Computed values

formula  symmetry  case  method  remark  result  experimental value
β-NbPt$_{3}$  -  using the r²SCAN-relaxed structure  RPA  -  atomization energy per atom 6.65 eV atom⁻¹  -
B6 Ba1  Pm-3m, No. 221  at the HSE06 geometry  QSGW with the vertex  -  computed band gap 0.71 eV  -
Ir  -  -  r²SCAN+rVV10  -  magnetic moment 0.00 Bohr magnetons per atom  -
Mg2Si  Fm-3m  -  r²SCAN0  -  ΔE$_{f}$ -0.22 eV atom⁻¹  formation enthalpy -63.59 kJ/mol (cubic)
In1 Nb1 O6 Sr2  P2$_{1}$/c, No. 14  -  r²SCAN0  -  volume 13.2 A^3/atom  volume 13.35 Å³/atom (diffraction)
Eu1 Ge1 Li2 S4  I-42m, No. 121  using the r²SCAN-relaxed structure  HSE06  -  computed band gap 2.13 eV  optical gap 2.54 eV (reported as an indirect gap, at an unstated temperature)
K2 O5 Si2  Cc, No. 9  -  B3LYP  it relaxed far from the starting structure  volume 16.0 A^3/atom  volume 15.15 Å³/atom (150 K, diffraction)
Na2Te  Fm-3m  on the r2SCAN+rVV10 structure  PBEsol-1/2  -  computed direct band gap 3.80 eV  -